Calculated properties

formula  space group  system  method  theoretical band gap Eg [eV]  measured
Ga2AlP3  P3m1  -  HSE06@PBE  2.25  -
antifluorite Li2Te  Fm-3m  at 3 GPa  GW (G₀W₀@PBE)  3.46  -
AlScN2  P3m1, no. 156  -  GW (G₀W₀@PBE)  4.10  -
antifluorite Na2Se  Fm-3m, no. 225  -  HSE06@PBE  2.93  -
Ru  -  -  WC  0.00  band gap = 0 eV (hexagonal, a metal, no gap)
AlN  F-43m  -  GW (G₀W₀@PBE)  4.74  band gap = 5.34 eV (zincblende)
rock-salt CsF  -  at 2 GPa  r2SCAN meta-GGA  6.11  CsF (NaCl structure, Fm-3m) at ambient pressure: band gap = 9.8 eV
stannite Cu2ZnGeS4  I-42m  -  B3LYP  1.77  band gap = 2.25 eV (stannite, 300 K, direct)
rock-salt LaS  -  -1% biaxial strain in the (001) plane  DFT (PBEsol)  0.00  unstrained LaS (Fm-3m): band gap = 0 eV (a metal, no gap)
rock-salt PbTe  Fm-3m, no. 225  -  PBE0  1.59  band gap = 0.19 eV (rock salt, 4 K, earlier experiment)
Na2O  Fm-3m  at 5 GPa  PBE+D3  2.43  -
InScN2  P-4m2, no. 115  +1.2% uniaxial strain along [001]  GW (G₀W₀@PBEsol)  2.09  -
AgSr  P4/mmm, no. 123  -  DFT (PBE)  0.00  -
Li2O  Fm-3m, no. 225  -1% biaxial strain in the (001) plane  HSE06 hybrid DFT  6.69  unstrained Li2O (Fm-3m): band gap = 8.0 eV
rock-salt MgS  Fm-3m, no. 225  -  GW (G₀W₀@PBE)  4.28  -
Bi2Ca3  P-3m1, no. 164  -  HSE06 hybrid DFT  0.81  -